[DFT-r2SCAN] LaCaGe3(150) surface (No. 63): surface energy = 0.67 J/m2
[DFT-HSE06] Mg4W3TeO16 (P2): net moment = 0.00 μB/atom
[DFT-r2SCAN] OsRe3Zr2(11-23) surface (No. 148): surface energy = 2.97 J/m2
[DFT-r2SCAN] PdSrSi (No. 198): volume = 23.1 Å³/atom
[DFT-r2SCAN] Sn4NiCo3Nb4 (No. 215): net moment = 0.00 μB/atom
[HSE06+D3] disilicon hexaiodide (No. 62): volume = 39.1 Å³/atom; vs experiment: SiI3 (R-3): volume = 40.90 Å³/atom (173 K, diffraction)
[DFT-r2SCAN] V11S21 (No. 148): density = 3.49 g/cm³, cohesive energy = 4.60 eV/atom, states at Fermi level = 0.141 per eV per atom
[DFT-r2SCAN] RhNi2O6 (No. 136) (remark: the magnetic order is undecided): net moment = 0.31 μB/atom
[DFT-r2SCAN] Tc2Ti (No. 65): net moment = 0.00 μB/atom
[DFT-r2SCAN] Sc3KO5 (No. 187): net moment = 0.00 μB/atom
[r2SCAN+rVV10] Ba8CsO8 (No. 65): mean surface energy of the equilibrium shape = 0.23 J/m², share of the equilibrium shape on its main form of face = 63 %, flatness of the equilibrium shape = 3.5, elongation of the equilibrium shape = 1.08, sphericity of the equilibrium shape = 0.68, formation energy of a 5 nm particle = -2.514 eV per atom
[DFT-r2SCAN] Pd2NiSi3 (No. 62), neutral missing nickel atom (V(Ni)), Ni-rich conditions: defect formation energy = 1.86 eV
[DFT-r2SCAN] RuZr6O(1-10) surface (No. 2): surface energy = 1.85 J/m2
[r2SCAN+rVV10] CsSc5Al2Hf2N10 (P-3m1): volume = 12.3 Å³/atom
[DFT-r2SCAN] Ag3V6C4(0001) surface (No. 162), slab: large: adsorption energy of O by r2SCAN = 1.83 eV
[DFT-r2SCAN] ordered Ba0.5Sr1.5MnTiO6 (No. 115): energy of formation = -3.02 eV/atom
[DFT-r2SCAN] Fe3V3Si2 (No. 166): energy of formation = -0.27 eV/atom
[DFT-r2SCAN] Ga20Nb4SiO40 (C2/m): bulk modulus = 172 GPa
[DFT-r2SCAN] K2ZnSe2 (Ibam), (130) surface: surface energy = 0.26 J/m2
[r2SCAN+U] VTaTiO6 (No. 102), face: (1 0 0): overpotential of oxygen evolution = 0.84 V, free energy of the step from OH to O = 1.19 eV, free energy of adsorbed OH = 0.05 eV
[DFT-r2SCAN] W4Ta5C10(2-10) surface (No. 2): surface energy = 1.56 J/m2
[r2SCAN+U] HfCoLa2O6 (No. 12): calculated least direct gap = 3.46 eV
[DFT-HSE06] AlSr2O2N (No. 62): volume = 15.2 Å³/atom
[DFT-r2SCAN] Cs2HfO3 (Cmce), (001) surface: surface energy = 0.26 J/m2